Simulation summary

ordered PtGe0.5Si0.5 (space group Pmn21, #31), under 5 GPa
functional: PBE
mean atomic volume: 15.6 Å³ per atom

Co4GaBi (space group P-6m2, #187)
functional: SevenNet-0 (machine-learned potential)
mean atomic volume: 13.7 Å³ per atom

CsLuSn2O6 (space group Amm2), at 1.5 GPa
functional: AM05
mean atomic volume: 14.0 Å³ per atom

GaSb-I, -0.8% uniaxial strain parallel to [001]
functional: PBE
mean atomic volume: 30.2 Å³ per atom

rock-salt SnSe (space group Fm-3m)
functional: PBE
mean atomic volume: 27.6 Å³ per atom
experimental value: volume 27.27 Å³/atom (diffraction)

CdZnTe2 (space group P3m1)
functional: PBE
mean atomic volume: 32.8 Å³ per atom

NiCuAl2 (space group P4/mmm, #123), +3.6% equibiaxial strain in (001)
functional: PBE
mean atomic volume: 13.0 Å³ per atom

SnPtS2Se2 (space group P-3m1, #164)
functional: rev-vdW-DF2
mean atomic volume: 22.4 Å³ per atom